Computed values

1. MgSiF6 (space group R-3, #148): r2SCAN, quasi-harmonic to first order mean linear thermal expansion at 300 K by r2SCAN 24.7 10⁻⁶/K, mean Grüneisen parameter at 300 K by r2SCAN 0.72, thermal pressure coefficient at 300 K by r2SCAN 1.94 MPa/K, thermal expansion along a at 300 K by r2SCAN 35.8 10⁻⁶/K, thermal expansion along b at 300 K by r2SCAN 35.8 10⁻⁶/K, thermal expansion along c at 300 K by r2SCAN 2.4 10⁻⁶/K
2. ε-NiIn (space group P6/mmm, #191): r2SCAN, quasi-harmonic to first order mean linear thermal expansion at 300 K by r2SCAN 11.7 10⁻⁶/K, mean linear thermal expansion from 300 to 1000 K by r2SCAN 12.3 10⁻⁶/K, mean Grüneisen parameter at 300 K by r2SCAN 1.72, thermal pressure coefficient at 300 K by r2SCAN 4.02 MPa/K
3. CoNi3Si8 (space group Pm-3m, #221): r2SCAN, quasi-harmonic to first order mean linear thermal expansion at 300 K by r2SCAN 9.1 10⁻⁶/K, mean linear thermal expansion from 300 to 1000 K by r2SCAN 10.4 10⁻⁶/K, mean Grüneisen parameter at 300 K by r2SCAN 1.71, thermal pressure coefficient at 300 K by r2SCAN 4.65 MPa/K
4. spinel ZnMn2O4: r2SCAN, quasi-harmonic to first order mean linear thermal expansion at 300 K by r2SCAN 7.4 10⁻⁶/K, mean linear thermal expansion from 300 to 1000 K by r2SCAN 8.8 10⁻⁶/K, mean Grüneisen parameter at 300 K by r2SCAN 1.12, thermal pressure coefficient at 300 K by r2SCAN 3.31 MPa/K
5. Rb2Li2SiO4 (space group P-1, #2): r2SCAN, quasi-harmonic to first order mean linear thermal expansion at 300 K by r2SCAN 21.5 10⁻⁶/K, mean Grüneisen parameter at 300 K by r2SCAN 1.40, thermal pressure coefficient at 300 K by r2SCAN 3.00 MPa/K
6. TaPd2 (space group Immm): r2SCAN, quasi-harmonic to first order mean linear thermal expansion at 300 K by r2SCAN 9.33 10⁻⁶/K, mean linear thermal expansion from 300 to 1000 K by r2SCAN 9.6 10⁻⁶/K, mean Grüneisen parameter at 300 K by r2SCAN 2.35, thermal pressure coefficient at 300 K by r2SCAN 6.10 MPa/K
7. LiAlSi (space group F-43m): r2SCAN, quasi-harmonic to first order mean linear thermal expansion at 300 K by r2SCAN 11.76 10⁻⁶/K, mean linear thermal expansion from 300 to 1000 K by r2SCAN 13.5 10⁻⁶/K, mean Grüneisen parameter at 300 K by r2SCAN 1.15, thermal pressure coefficient at 300 K by r2SCAN 2.29 MPa/K
8. MnNi4 (space group I4/m, #87): r2SCAN, quasi-harmonic to first order mean linear thermal expansion at 300 K by r2SCAN 11.55 10⁻⁶/K, mean linear thermal expansion from 300 to 1000 K by r2SCAN 12.3 10⁻⁶/K, mean Grüneisen parameter at 300 K by r2SCAN 1.81, thermal pressure coefficient at 300 K by r2SCAN 6.35 MPa/K
9. Cu2InBSe4 (space group I-42m, #121): r2SCAN, quasi-harmonic to first order mean linear thermal expansion at 300 K by r2SCAN 9.7 10⁻⁶/K, mean linear thermal expansion from 300 to 1000 K by r2SCAN 10.6 10⁻⁶/K, mean Grüneisen parameter at 300 K by r2SCAN 1.18, thermal pressure coefficient at 300 K by r2SCAN 2.18 MPa/K, thermal expansion along a at 300 K by r2SCAN 8.5 10⁻⁶/K, thermal expansion along b at 300 K by r2SCAN 8.5 10⁻⁶/K
10. MgRh2P (space group Cmcm, #63): r2SCAN, quasi-harmonic to first order mean linear thermal expansion at 300 K by r2SCAN 13.2 10⁻⁶/K, mean linear thermal expansion from 300 to 1000 K by r2SCAN 14.2 10⁻⁶/K, mean Grüneisen parameter at 300 K by r2SCAN 1.96, thermal pressure coefficient at 300 K by r2SCAN 5.20 MPa/K
11. BaCa2MgSi2O8 (space group P-3): r2SCAN, quasi-harmonic to first order mean linear thermal expansion at 300 K by r2SCAN 10.1 10⁻⁶/K, mean linear thermal expansion from 300 to 1000 K by r2SCAN 11.6 10⁻⁶/K, mean Grüneisen parameter at 300 K by r2SCAN 1.40, thermal pressure coefficient at 300 K by r2SCAN 3.38 MPa/K
12. MgB4 (space group Pnma, #62): r2SCAN+rVV10, quasi-harmonic to first order mean linear thermal expansion at 300 K by r2SCAN 5.9 10⁻⁶/K, mean linear thermal expansion from 300 to 1000 K by r2SCAN 8.5 10⁻⁶/K, mean Grüneisen parameter at 300 K by r2SCAN 1.09, thermal pressure coefficient at 300 K by r2SCAN 2.81 MPa/K
13. FeN (space group F-43m): r2SCAN, quasi-harmonic to first order mean linear thermal expansion at 300 K by r2SCAN 1.3 10⁻⁶/K, mean linear thermal expansion from 300 to 1000 K by r2SCAN 2.5 10⁻⁶/K, mean Grüneisen parameter at 300 K by r2SCAN 0.23, thermal pressure coefficient at 300 K by r2SCAN 0.67 MPa/K
14. NbMnPd6 (space group P4/mmm, #123): r2SCAN, quasi-harmonic to first order mean linear thermal expansion at 300 K by r2SCAN 11.25 10⁻⁶/K, mean linear thermal expansion from 300 to 1000 K by r2SCAN 11.6 10⁻⁶/K, mean Grüneisen parameter at 300 K by r2SCAN 2.30, thermal pressure coefficient at 300 K by r2SCAN 6.07 MPa/K
15. BaNdAl3O7 (space group Cmm2, #35): r2SCAN, quasi-harmonic to first order mean linear thermal expansion at 300 K by r2SCAN 6.0 10⁻⁶/K, mean linear thermal expansion from 300 to 1000 K by r2SCAN 7.3 10⁻⁶/K, mean Grüneisen parameter at 300 K by r2SCAN 0.96, thermal pressure coefficient at 300 K by r2SCAN 2.04 MPa/K
16. HfZr4N4 (space group I4/m, #87): r2SCAN, quasi-harmonic to first order mean linear thermal expansion at 300 K by r2SCAN 6.3 10⁻⁶/K, mean linear thermal expansion from 300 to 1000 K by r2SCAN 7.3 10⁻⁶/K, mean Grüneisen parameter at 300 K by r2SCAN 1.61, thermal pressure coefficient at 300 K by r2SCAN 4.10 MPa/K
17. HfZr3N4 (space group P-3m1, #164): r2SCAN, quasi-harmonic to first order mean linear thermal expansion at 300 K by r2SCAN 6.1 10⁻⁶/K, mean linear thermal expansion from 300 to 1000 K by r2SCAN 7.2 10⁻⁶/K, mean Grüneisen parameter at 300 K by r2SCAN 1.74, thermal pressure coefficient at 300 K by r2SCAN 4.64 MPa/K
18. SrLu2O4 (space group Pnma): r2SCAN, quasi-harmonic to first order mean linear thermal expansion at 300 K by r2SCAN 9.5 10⁻⁶/K, mean linear thermal expansion from 300 to 1000 K by r2SCAN 10.53 10⁻⁶/K, mean Grüneisen parameter at 300 K by r2SCAN 1.50, thermal pressure coefficient at 300 K by r2SCAN 3.73 MPa/K
19. Sc6FeAl2 (space group Fm-3m, #225): r2SCAN, quasi-harmonic to first order mean linear thermal expansion at 300 K by r2SCAN 12.7 10⁻⁶/K, mean linear thermal expansion from 300 to 1000 K by r2SCAN 13.7 10⁻⁶/K, mean Grüneisen parameter at 300 K by r2SCAN 1.28, thermal pressure coefficient at 300 K by r2SCAN 2.39 MPa/K
20. Mg4ZnSe5 (space group R3m, #160): r2SCAN, quasi-harmonic to first order mean linear thermal expansion at 300 K by r2SCAN 6.3 10⁻⁶/K, mean linear thermal expansion from 300 to 1000 K by r2SCAN 7.1 10⁻⁶/K, mean Grüneisen parameter at 300 K by r2SCAN 0.65, thermal pressure coefficient at 300 K by r2SCAN 0.97 MPa/K
21. Sc2Hf2N3 (space group C2/m, #12): r2SCAN, quasi-harmonic to first order mean linear thermal expansion at 300 K by r2SCAN 6.3 10⁻⁶/K, mean linear thermal expansion from 300 to 1000 K by r2SCAN 7.52 10⁻⁶/K, mean Grüneisen parameter at 300 K by r2SCAN 1.40, thermal pressure coefficient at 300 K by r2SCAN 3.52 MPa/K
22. Mn(SeO3)2 (space group P21/c, #14): r2SCAN, quasi-harmonic to first order mean linear thermal expansion at 300 K by r2SCAN 9.4 10⁻⁶/K, mean linear thermal expansion from 300 to 1000 K by r2SCAN 11.2 10⁻⁶/K, mean Grüneisen parameter at 300 K by r2SCAN 0.48, thermal pressure coefficient at 300 K by r2SCAN 1.03 MPa/K
23. NaScHfO4 (space group Pmc21, #26): r2SCAN, quasi-harmonic to first order mean linear thermal expansion at 300 K by r2SCAN 9.8 10⁻⁶/K, mean linear thermal expansion from 300 to 1000 K by r2SCAN 11.2 10⁻⁶/K, mean Grüneisen parameter at 300 K by r2SCAN 1.311, thermal pressure coefficient at 300 K by r2SCAN 3.55 MPa/K
24. Y3Ga5O12 garnet: r2SCAN, quasi-harmonic to first order mean linear thermal expansion at 300 K by r2SCAN 7.1 10⁻⁶/K, mean linear thermal expansion from 300 to 1000 K by r2SCAN 8.5 10⁻⁶/K, mean Grüneisen parameter at 300 K by r2SCAN 1.35, thermal pressure coefficient at 300 K by r2SCAN 3.66 MPa/K [experimental value: linear thermal expansion coefficient 4.5 10⁻⁶/K (garnet, single crystal, approximate literature average)]
25. BaTi4O9 (space group Pmmn): r2SCAN, quasi-harmonic to first order mean linear thermal expansion at 300 K by r2SCAN 8.0 10⁻⁶/K, mean linear thermal expansion from 300 to 1000 K by r2SCAN 9.3 10⁻⁶/K, mean Grüneisen parameter at 300 K by r2SCAN 1.43, thermal pressure coefficient at 300 K by r2SCAN 3.59 MPa/K [experimental value: linear thermal expansion coefficient 9.4 10⁻⁶/K (ceramic, approximate)]
26. SrLaGa3O7 (space group Cmm2): r2SCAN, quasi-harmonic to first order mean linear thermal expansion at 300 K by r2SCAN 8.6 10⁻⁶/K, mean linear thermal expansion from 300 to 1000 K by r2SCAN 9.8 10⁻⁶/K, mean Grüneisen parameter at 300 K by r2SCAN 1.21, thermal pressure coefficient at 300 K by r2SCAN 2.71 MPa/K
27. FeCuAl (space group P4/nmm, #129): r2SCAN, quasi-harmonic to first order mean linear thermal expansion at 300 K by r2SCAN 13.6 10⁻⁶/K, mean linear thermal expansion from 300 to 1000 K by r2SCAN 14.6 10⁻⁶/K, mean Grüneisen parameter at 300 K by r2SCAN 1.83, thermal pressure coefficient at 300 K by r2SCAN 5.62 MPa/K
28. La3V2N6 (space group I4/mmm, #139): r2SCAN, quasi-harmonic to first order mean linear thermal expansion at 300 K by r2SCAN 9.0 10⁻⁶/K, mean linear thermal expansion from 300 to 1000 K by r2SCAN 10.02 10⁻⁶/K, mean Grüneisen parameter at 300 K by r2SCAN 1.79, thermal pressure coefficient at 300 K by r2SCAN 4.29 MPa/K
29. Ti2Pt (space group Fd-3m, #227): r2SCAN, quasi-harmonic to first order mean linear thermal expansion at 300 K by r2SCAN 6.6 10⁻⁶/K, mean linear thermal expansion from 300 to 1000 K by r2SCAN 6.8 10⁻⁶/K, mean Grüneisen parameter at 300 K by r2SCAN 1.41, thermal pressure coefficient at 300 K by r2SCAN 3.34 MPa/K
30. CuGeAsTe (space group Pca21): r2SCAN+rVV10, quasi-harmonic to first order mean linear thermal expansion at 300 K by r2SCAN 9.1 10⁻⁶/K, mean linear thermal expansion from 300 to 1000 K by r2SCAN 9.7 10⁻⁶/K, mean Grüneisen parameter at 300 K by r2SCAN 1.07, thermal pressure coefficient at 300 K by r2SCAN 1.76 MPa/K, thermal expansion along a at 300 K by r2SCAN 5.6 10⁻⁶/K, thermal expansion along b at 300 K by r2SCAN 11.5 10⁻⁶/K
31. Y9Al5S21 (space group R3, #146): r2SCAN, quasi-harmonic to first order mean linear thermal expansion at 300 K by r2SCAN 10.2 10⁻⁶/K, mean linear thermal expansion from 300 to 1000 K by r2SCAN 11.0 10⁻⁶/K, mean Grüneisen parameter at 300 K by r2SCAN 1.142, thermal pressure coefficient at 300 K by r2SCAN 2.00 MPa/K
32. TiMo2AlC2 MAX phase: r2SCAN, quasi-harmonic to first order mean linear thermal expansion at 300 K by r2SCAN 6.8 10⁻⁶/K, mean linear thermal expansion from 300 to 1000 K by r2SCAN 8.05 10⁻⁶/K, mean Grüneisen parameter at 300 K by r2SCAN 1.74, thermal pressure coefficient at 300 K by r2SCAN 4.61 MPa/K [experimental value: linear thermal expansion coefficient 9 10⁻⁶/K (polycrystal, 98.3% dense, 350 to 1100 K)]